Computed values

ZnHfMoO6 (Pbcn, no. 60) by DFT (r2SCAN) → average volume per atom 11.4 Å³/atom
V2Co3RhGa2 (Pn-3m, no. 224), (221) slab by DFT (r2SCAN) → surface energy per unit area 2.49 J/m^2
RbTlI2Br2 (Pnna, no. 52) by hybrid DFT (HSE06) → average volume per atom 46.7 Å³/atom
Bi2I (Cmcm) by r2SCAN+rVV10 → E_f -0.19 eV/atom
Hg3P2I2 (R-3m, no. 166) by r2SCAN+rVV10 → mass per unit volume 7.26 g/cm3, energy relative to competing phases 42 meV atom⁻¹, atomisation energy per atom 1.91 eV/atom
La2CoSb3 (P4/nmm) by r2SCAN+rVV10 (remark: the magnetic order is undecided) → highest magnetic moment on any atom 1.42 μ_B, spontaneous magnetization 0.07 T, spin polarization ratio at the Fermi energy (absolute value) 12 %, energy advantage of parallel spin alignment over the best alternative arrangement 0.0 meV per magnetic atom
lanthanum(III) oxide (La2O3) (Pnma, no. 62) by hybrid DFT (HSE06) → computed energy gap 3.84 eV; vs experiment: La2O3 (P-3m1): band gap = 5.4 eV
Ca3Cu8O11 (Ama2, no. 40) by r2SCAN+U+rVV10 → computed energy gap 0.29 eV
Cs2Au2Sn (Fdd2, no. 43) by DFT (r2SCAN) → net spin moment 0.00 μB/atom
Ta3Bi5 (P4/mmm, no. 123) by r2SCAN+rVV10 → E_f 0.04 eV/atom
CdGa2Bi2Se (P63mc, no. 186) by r2SCAN+rVV10 → mass per unit volume 6.80 g/cm3, energy relative to competing phases 21 meV atom⁻¹, atomisation energy per atom 2.75 eV/atom, electronic DOS g(EF) 0.01 per eV per atom
TiTaC (Pmn21, no. 31) by DFT (r2SCAN) → net spin moment 0.00 μB/atom
LiAt (Fm-3m) by hybrid DFT (HSE06) → computed energy gap 3.60 eV
Mn6IrAl (Amm2), (122) surface by DFT (r2SCAN) → surface energy per unit area 1.78 J/m^2
CoRhBi (Cmcm), no spin by r2SCAN+rVV10 → mass per unit volume 12.33 g/cm3, atomisation energy per atom 4.09 eV/atom, electronic DOS g(EF) 1.012 per eV per atom
Ni2InAlO5 (P-6m2, no. 187) by r2SCAN+U → highest magnetic moment on any atom 1.64 μ_B, spontaneous magnetization 0.00 T, energy advantage of parallel spin alignment over the best alternative arrangement -5 meV per magnetic atom
CoRu3As8 (P2/m, no. 10) by DFT (r2SCAN) → highest magnetic moment on any atom 0.84 μ_B, spontaneous magnetization 0.00 T, energy advantage of parallel spin alignment over the best alternative arrangement -18 meV per magnetic atom
YZn4Ge2 (Cmc21, no. 36) by DFT (r2SCAN) → net spin moment 0.00 μB/atom
ScTe2 (P-3m1, no. 164) by r2SCAN+rVV10 → E_f -1.04 eV/atom
BaVSi2O6 (I4/m), double counting: following, bands: pbesol, kelvin: 600 by PBEsol+DMFT at 600 K, paramagnetic → paramagnetic DFT+DMFT gap 0.0 eV, largest screened local moment along one axis from paramagnetic DMFT 2.44 μ_B, largest DMFT instantaneous on-site magnetic moment (z component) 2.67 μ_B
La2CuSiN4 (P1, no. 1) by DFT (r2SCAN) → mass per unit volume 5.87 g/cm3, energy relative to competing phases 123 meV atom⁻¹, atomisation energy per atom 5.58 eV/atom, electronic DOS g(EF) 0.08 per eV per atom
Ti5Co5Sn2C3 (I4/mmm, no. 139) by DFT (r2SCAN) → shear modulus μ 117 GPa, elastic modulus 293 GPa
CsCuHfS3 (P21/m) by hybrid DFT (HSE06) → computed energy gap 1.48 eV; vs experiment: CsCuHfS3 (Cmcm): band gap = 1.7 eV (powder, diffuse reflectance)
Cu2ReCl6 (P-31c, no. 163), (0001) slab by r2SCAN+rVV10 → valence band maximum below the vacuum level 6.03 eV
CsLaSn4S10 (P-1) by hybrid DFT (HSE06) → computed energy gap 2.18 eV
Sr4Be4Si19 (I-43m, no. 217) by DFT (r2SCAN) → net spin moment 0.00 μB/atom
CoPtSi (Pnma) by DFT (r2SCAN) → mass per unit volume 12.23 g/cm3, energy relative to competing phases 80 meV atom⁻¹, atomisation energy per atom 5.49 eV/atom, electronic DOS g(EF) 0.22 per eV per atom
Bi3O2S2Cl (I4mm, no. 107) by hybrid DFT (HSE06) → computed energy gap 1.25 eV
Al4Ge3 (Amm2) by DFT (r2SCAN) → mass per unit volume 3.98 g/cm3, energy relative to competing phases 23 meV atom⁻¹, atomisation energy per atom 3.69 eV/atom, electronic DOS g(EF) 0.25 per eV per atom
Li10MnO6 (Pc, no. 7) by r2SCAN+U → net spin moment 0.00 μB/atom
GdTi4Fe5 (P4/mmm, no. 123), transition: Curie by r2SCAN disordered spins → mean-field estimate of the Curie point from a disordered-spin calculation 678 K
CuMgCoO3 (P21/c, no. 14) by r2SCAN+U → E_f -1.66 eV/atom